First-principles data

Task: estimate the r²SCAN result for PdHf2O5 (space group P4/mbm).
Answer: density 8.54 g/cm3, decomposition energy ΔEd (compound minus competing phases) 315 meV atom⁻¹ and cohesive energy per atom 6.56 eV/atom

Task: estimate the r2SCAN+rVV10 result for eta-manganese(II) nitride (space group I4/mmm).
Answer: heat of formation -0.64 eV/atom
Experiment gives it a formation enthalpy of -194 kJ/mol, or -0.403 eV per atom (give or take 0.016, for the composition Mn₃N₁.₉₅, by oxide melt solution calorimetry).